DFT-PBEsol run on auricupride (AuCu3), +2.25% shear, axes [110] and [001] finished: average nearest-neighbor distance = 2.617 angstrom, shortest bond length from Cu to its first coordination sphere = 2.617 angstrom, d_max from Cu to its first coordination shell = 2.659 angstrom
DFT-PBEsol run on Ge3Hf3N8 [Pm] finished: mean atomic volume = 14.4 A^3/atom
GFN1-xTB (tight binding) run on ordered WS1.5Se0.5, two-dimensional (2D) nanosheet, +4% uniaxial strain along the shortest lattice vector finished: calculated min. direct gap = 1.861 eV
DFT (LDA) run on InB5N3P3 [P3m1] finished: mean density of states in a window of roughly ±0.4 eV centred on E_F = 0.250 states/eV per atom
SevenNet-l3i5 (machine-learned potential) run on strontium bismuth copper selenide SrBiCuSe3 [Cmcm] finished: ΔH_f = -0.86 eV atom⁻¹
PET-MAD-S 1.6 (machine-learned potential) run on intermetallic NbWAl6 [P4/mmm] finished: stiffness matrix element C44 = 94.57 GPa, Hill-averaged Poisson ratio = 0.234, longitudinal sound velocity v_l (polycrystalline) = 6.492 km/s, transverse sound velocity v_t of the polycrystalline aggregate = 3.826 km/s, Θ_D (elastic) = 509.0 K
DFT-r2SCAN run on intermetallic Ti2W2Co5Ni [P4/mmm] finished: mean density of states in a window of roughly ±0.2 eV centred on E_F = 0.655 states/eV per atom, spin polarization near the Fermi level = 33.68 %, largest single-site spin moment (m_max) = 1.625 μ_B
DFT-PBE run on cesium rubidium scandium selenide CsRbSc2Se4 [C2/m], -1% uniaxial strain parallel to [001] finished: mean atomic volume = 28.8 A^3/atom
DFT-PBE run on BaSrZr2O6 [P4/mmm], +1.5% biaxial strain in the (001) plane (remark: doubtful) finished: harmonic mean of the directional hole effective masses = 1.253 m₀
PW91 run on TiRuO3 [R3c], at 7.5 GPa finished: electron effective mass = 1.23 m₀
DFT-r2SCAN run on magnesium cobalt manganese oxide Mg3Co3MnO8 [R-3m] finished: calculated E_CBM − E_VBM over the mesh k-points only (may exceed the true E_g, taken as 0 if below 0.1 eV) = 1.25 eV
DFT-PBE run on Ti2VMoN4 [Cm] finished: ΔH_f = -1.19 eV atom⁻¹
DFT-r2SCAN run on rock-salt KCl, 2 GPa finished: mean atomic volume = 28.6 A^3/atom; vs experiment: KCl (Fm-3m) at ambient pressure: volume = 31.08 Å³/atom (298 K, diffraction)
rSCAN run on CaBrCl [P2/m], (001)-plane biaxial strain: +1.2% finished: harmonic mean of the directional hole effective masses = 1.988 m₀
DFT (LDA) run on SrVO2Se [P4/mmm], constrained to the SrNbO2Se lattice finished: mean density of states in a window of roughly ±0.2 eV centred on E_F = 0.521 states/eV per atom
MACE-MPA-0 (machine-learned potential) run on Ta4TiNbC2N4 [P3m1] finished: bulk modulus = 309 GPa
PBE+D3(BJ) run on Ga4TeSe2S [R3m], +1.5% biaxial strain in the (0001) plane finished: lattice constant a = 3.871 angstrom, unit-cell parameter c = 46.97 angstrom, ρ = 4.874 g/cm³, average nearest-neighbor distance = 2.478 angstrom, shortest bond length from Ga to its first coordination sphere = 2.431 angstrom, d_max from Ga to its first coordination shell = 2.622 angstrom
PET-OMAD-S (machine-learned potential) run on ordered Hf0.25Ti0.75O2 [Cmmm], -1% uniaxial strain parallel to [100] finished: total energy per atom referenced to zero strain = 1.311 meV atom⁻¹, tension-positive uniaxial stress = -3.910 GPa
DFT-PBEsol run on barium calcium tin oxide BaCaSn2O6 [Amm2] finished: ρ = 6.233 g/cm³, average nearest-neighbor distance = 2.148 angstrom, lattice constant a = 4.103 angstrom, unit cell dimension b = 8.060 angstrom, unit-cell parameter c = 8.230 angstrom, mean Sn-site bond distance (CN = 5) = 2.053 angstrom
DFT-HSE06 run on Ga3P2As [P3m1] finished: calculated min. direct gap = 1.677 eV
PW91 run on GaBP2 [R3m] finished: harmonic mean of the directional hole effective masses = 0.276 m₀, Hill shear modulus = 73.51 GPa, Hill-averaged Young's modulus = 176.9 GPa, stiffness matrix element C11 = 191.9 GPa, stiffness matrix element C12 = 44.67 GPa
GLLB-SC run on PbSnF2I2 [P4mm] finished: harmonic mean of the directional hole effective masses = 1.169 m₀
DFT-PBEsol run on InGaPBi [Cm] finished: ρ = 6.279 g/cm³, average nearest-neighbor distance = 2.506 angstrom, lattice constant a = 14.23 angstrom, unit cell dimension b = 4.275 angstrom, unit-cell parameter c = 12.29 angstrom, lattice angle β of the conventional cell = 115.7 °
DFT-PBEsol run on Mg2SeTe [Pmn21] finished: bulk modulus = 41 GPa